Calculated properties

We ran DFT (r2SCAN) on In3Sn in Cmmm (-1.5% biaxial strain in the (010) plane) and found that its density of states within about 0.2 eV of the Fermi level is 0.404 states/eV per atom, its mean Fermi velocity is 10.91 10⁵ m/s and its mean in-plane stress, positive in tension is -1.240 GPa.
When In5GaN6 in P3m1 is calculated with DFT (r2SCAN), the theoretical band gap is 0.19 eV.
We ran DFT (PBEsol) on wurtzite InN in P63mc (+0.8% uniaxial strain along [0001]) and found that its theoretical band gap is 0.00 eV. Experiment gives unstrained InN (P63mc) a band gap of 0.7 eV (photoluminescence).
When HgZnTe₂ in P3m1, no. 156 is calculated with TASK, the theoretical smallest direct gap is 1.007 eV.
When Cu3In4Sn in P4mm is calculated with DFT-LDA, the theoretical band gap is 0.00 eV.
We ran DFT (r2SCAN) on RuPt3Ni4Si8 in Pm and found that its density of states within about 0.4 eV of the Fermi level is 0.276 states/eV per atom.
When Pt₃NiGeSi₃ in Pm, no. 6 is calculated with r²SCAN+rVV10, the density of states within about 0.2 eV of the Fermi level is 0.286 states/eV per atom.
When Sn₅Si₃ in Cm, no. 8 is calculated with optB88-vdW, the volume is 30.4 Å³/atom.
We ran DFT (PBEsol) on MnFePtNi in Pmm2 (-1% biaxial strain in the (001) plane) and found that its magnetic moment is 0.00 μB/atom.
We ran rVV10 on wurtzite GaP and found that its theoretical smallest direct gap is 1.239 eV. When GaP (P63mc) is measured, the band gap is 2.19 eV (nanostructure, film, 10 K, photoluminescence excitation).
When Ta2O5 in Cmmm (-0.8% biaxial strain in the (001) plane) is calculated with DFT (r2SCAN), the theoretical band gap is 2.66 eV. In experiments on Ta2O5 (phase not stated), the band gap is 4.0 eV (n-type).
When RuRhAl2 in P4/mmm (-1% uniaxial strain along [110]) is calculated with DFT (PBE), the mean transverse strain is 0.264 %.
We ran MACE-MPA-0 (machine-learned potential) on GaAlSb₂ in Pmc2₁, no. 26 ([100]–[010] shear strain: +5.4%) and found that its energy relative to the unstrained cell is 6.632 meV/atom and its shear stress is 1.309 GPa.
When RuCo₂NiSi₈ in R3m, no. 160 (ε_[0001] = -1%, uniaxial) is calculated with GFN1-xTB (tight binding), the energy relative to the unstrained cell is 0.369 meV/atom and the uniaxial stress, positive in tension is -0.885 GPa.
We ran DFT (PBE) on Sc₃InN₄ in P4/mmm, no. 123 and found that its formation energy is -1.31 eV/atom.
We ran DFT-LDA on Ga₄Se₃S in P3m1, no. 156 and found that its hole mass (harmonic mean over directions) is 0.260 m_e.
When TiNbO₄ in P4̄m2, no. 115 (at a pressure of 6 GPa) is calculated with DFT (PBEsol), the volume is 9.7 Å³/atom.
We ran DFT (PBE) on body-centered cubic K and found that its density of states within about 0.2 eV of the Fermi level is 0.759 states/eV per atom, its mean Fermi velocity is 8.166 10⁵ m/s, its Drude plasma energy (mean over directions) is 4.168 eV and its resistivity times mean free path, ρλ (mean over directions) is 22.35 10⁻¹⁶ Ω m². When it is measured, the plasma energy is 3.72 eV (bcc, optical).
We ran DFT (PBEsol) on a 2D form of WCSe and found that its lattice constant a is 3.165 Å, its lattice constant b is 4.509 Å, its mean distance to the nearest neighbour is 2.014 Å, its height between the outermost atoms is 4.025 Å, its shortest distance from C to its first shell of neighbours is 1.994 Å and its longest distance from C to its first shell of neighbours is 2.092 Å.
We ran DFT (PBE) on stishovite (SiO₂) and found that its energy relative to the P6422 structure is 183.5 meV/atom.
When wurtzite AlP in P63mc is calculated with DFT (PBE), the shear modulus (Hill average) is 45.64 GPa, the Young's modulus (Hill average) is 115.7 GPa, the elastic constant C11 is 150.0 GPa, the elastic constant C12 is 56.20 GPa and the elastic constant C13 is 40.87 GPa.
We ran revTPSS on CsCl-type MnHg in Pm3̄m, no. 221 and found that its magnetic moment is 0.00 μB/atom.
When V₈CN in P4/mmm, no. 123 (at a pressure of 6 GPa) is calculated with PET-OMAD-S (machine-learned potential), the volume is 11.6 Å³/atom.
We ran DFT (PBE) on CoPtGeSi in Pmm2, no. 25 (remark: doubtful) and found that its spin polarisation near the Fermi level is -47.77 % and its largest spin moment on one atom is 0.272 μB.